Calculated properties

| crystal | symmetry | case | functional | remark | result | experimental value |
|---|---|---|---|---|---|---|
| tetragonal AuNaSe | P4/nmm | - | DFT-PBEsol | doubtful | C44 11.76 GPa; Hill-averaged Poisson ratio 0.354; longitudinal sound velocity vl (polycrystalline) 2.807 km s⁻¹; aggregate shear-wave velocity VS 1.333 km s⁻¹; θD from the mean sound velocity 162.0 K | - |
| hexagonal ordered W0.5Mo0.5S2 | P-6m2 | - | optB88-vdW | without LO-TO splitting | top zone-centre optical mode 452 1/cm | - |
| monoclinic ordered CoNiGe0.75Si1.25 | Pm | - | MACE-MPA-0 (machine-learned potential) | - | lowest optical-branch frequency at the BZ center (negative for an imaginary mode) 111.8 1/cm | - |
| trigonal CdMg3S3Se3Zn2 | P31m | uniaxially strained by +2.4% along [0001] | PET-OMAD-S (machine-learned potential) | - | atomic volume 24 Å^3/atom | - |
| Ga5P3As2 | R3m | - | GFN1-xTB (tight binding) | without LO-TO splitting | top zone-centre optical mode 336 1/cm | - |
| monoclinic ordered Hf0.5Ti0.5NbC2 | C2/m | -1.5% biaxial (100) strain at constant perpendicular cell length | DFT-PBEsol | - | electronic DOS in a window of about ±0.2 eV centered on the Fermi energy 0.313 states/eV per atom; total energy per atom referenced to zero strain 11.47 meV atom⁻¹; mean in-plane stress (negative in compression) -11.16 GPa | - |
| tetragonal ordered CdS0.5Se0.25Te0.25 | P4mm | - | DFT (LDA) | doubtful: it relaxed to a cell whose proportions differ from the given one's by over 8% | atomic volume 22 Å^3/atom | - |
| CuCoAl2 | Fm-3m | - | DFT-PBEsol | - | formation enthalpy -0.4 eV per atom | - |
| cubic ClTl | Fm-3m | - | r²SCAN+rVV10 | - | Hill-averaged Poisson ratio 0.377; longitudinal sound velocity vl (polycrystalline) 2.333 km s⁻¹; aggregate shear-wave velocity VS 1.038 km s⁻¹; θD from the mean sound velocity 109.5 K | ClTl (CsCl type, Pm-3m): longitudinal speed of sound = 2.276 km/s (300 K, Hill average from single-crystal constants, ultrasonic pulse), transverse speed of sound = 1.147 km/s (300 K, Hill average from single-crystal constants, ultrasonic pulse); ClTl (Pm-3m): Poisson's ratio = 0.33, Debye temperature = 141 K (from elastic constants, ultrasonic elastic constants at 150-300 K) |
| trigonal ordered HfS0.5Se1.5 | P3m1 | (0001) in-plane biaxial strain of -1% | MACE-MPA-0+D3(BJ) (machine-learned potential) | - | lowest optical-branch frequency at the BZ center (negative for an imaginary mode) 24.06 1/cm | - |
| β-Li3O4V | - | uniaxially strained by +0.8% along [010] | DFT-PBE | - | atomic volume 11 Å^3/atom | unstrained Li3O4V (Pmn21): volume = 10.65 Å³/atom (diffraction) |
| fcc Sn | - | - | DFT (LDA) | - | atomic volume 26 Å^3/atom | Sn (I41/amd): volume = 27.06 Å³/atom (298 K, diffraction) |
| monoclinic BrCdS2Sb | C2/m | uniaxially strained by +1.5% along [100] | DFT-PBEsol | - | total energy per atom referenced to zero strain 0.638 meV atom⁻¹; uniaxial tensile stress (negative in compression) 0.582 GPa | - |
| trigonal ordered W0.5Mo0.5S1.5Se0.5 | P3m1 | - | rev-vdW-DF2 | - | atomic volume 19 Å^3/atom | - |
| monoclinic O4TiV | Pc | (001) in-plane biaxial strain of +1.5% | DFT-PBE | - | atomic volume 11 Å^3/atom | - |
| rhombohedral C2Ge2Si3Zr | R3m | at 16 gigapascals | DFT-PBE | - | electronic DOS in a window of about ±0.2 eV centered on the Fermi energy 0.323 states/eV per atom | - |